Simulation summary

Ru3NiGeSi3 [Pm]
functional: DFT (PBEsol)
crystallographic density D$_x$: 8.112 g cm⁻³
average nearest-neighbour interatomic distance: 2.384 Å
cell parameter a: 5.672 Å
lattice constant b: 2.977 Å
c-axis length: 6.290 Å
β (conventional cell): 90.63 °

trigonal VSnS$_4$ [P3m1]
functional: WC
theoretical E$_{gap}$: 0.00 eV

3R-NbSe$_2$
functional: PBE+D3(BJ)
average volume per atom: 21.0 Å³/atom
observed: volume 21.62 Å³/atom (diffraction)

layered hexagonal AlN [P6$_3$/mmc]
functional: DFT (PBEsol)
average volume per atom: 9.8 Å³/atom
observed: AlN (P63mc): volume 10.43 Å³/atom (diffraction)

orthorhombic Ge$_2$BiSb$_3$S$_8$ [C222]
functional: DFT (PBEsol)
formation energy from the elements: -0.22 eV atom⁻¹

HfTi3O8 [Cmmm], +0.75% uniaxial strain along [010]
functional: HSEsol
theoretical E$_{gap}$: 3.41 eV

zincblende CdTe, +1% biaxial strain parallel to (110)
functional: DFT (PBEsol)
average volume per atom: 34.6 Å³/atom
observed: unstrained CdTe (F-43m): volume 34.01 Å³/atom (diffraction)

orthorhombic PtPdSi$_2$ [Pmn2$_1$]
functional: RPBE
remark: doubtful: it includes the strain energy of another functional's geometry
formation energy from the elements: -0.55 eV atom⁻¹

trigonal SnSi$_5$Ge$_6$ [P3m1]
functional: PET-MAD-S 1.6 (machine-learned potential)
average volume per atom: 22.5 Å³/atom

BiTiO3 [P4mm]
functional: DFT (PBEsol)
crystallographic density D$_x$: 8.091 g cm⁻³
average nearest-neighbour interatomic distance: 2.011 Å
cell parameter a: 3.946 Å
c-axis length: 4.018 Å
⟨d$_{NN}$⟩ (Ti site, 6-fold coordination): 2.006 Å

AuCuAl4 [Cccm]
functional: MACE-MPA-0 (machine-learned potential)
polycrystalline shear modulus in the Voigt-Reuss-Hill approximation: 30.74 GPa
Hill-averaged Young's modulus: 84.34 GPa
Poisson's ratio (Hill): 0.372
polycrystalline longitudinal elastic wave velocity v$_l$: 4.909 km s⁻¹
transverse elastic wave velocity in the polycrystal: 2.217 km s⁻¹
elastic-constant Debye temperature T$_D$: 293.5 K

rocksalt CrN [Fm$\bar{3}$m]
functional: DFT (PBE)
remark: not the ground state
⟨v$_F$⟩: 2.138 10⁵ m/s
spin polarisation near the Fermi level: 71.81 %
largest atomic spin magnetic moment: 2.317 Bohr magnetons
observed: ordered moment 2.4 μB (for Cr, in the orthorhombic phase below the Néel point, by neutron diffraction)

monoclinic PtPd$_2$NiSi$_4$ [Pm], +2% [100] uniaxial strain, lateral dimensions fixed
functional: MACE-MPA-0 (machine-learned potential)
E(ε) − E(0): 4.349 meV/atom
tension-positive uniaxial stress: 4.743 GPa

In6N5P [P3m1]
functional: GFN1-xTB (tight binding)
B$_0$: 71 GPa

GaAlO3 [R32]
functional: mBJ
theoretical E$_{gap}$: 6.01 eV
observed: GaAlO3 (alloy, R-3c): band gap 6.45 eV (film, XPS energy-loss onset)

trigonal WMo$_2$ [P$\bar{3}$m1]
functional: DFT (PBE)
lowest optical-branch frequency at the BZ center (negative for an imaginary mode): 173.0 1/cm